First-principles data

lithium hexafluorotantalate (LiTaF6) (P42/m) by r2SCAN → volume 15.9 Å³/atom
PtTlY2 (Fm-3m) by r2SCAN → volume 23.9 Å³/atom
RbSe4SnTl (I222) by r2SCAN → volume 35.8 Å³/atom
BaPt (Fm-3m), non-spin-polarized by r2SCAN+rVV10 → volume 31.8 Å³/atom; vs expt.: BaPt (P63/mmc): volume 30.01 Å³/atom (293 K, diffraction)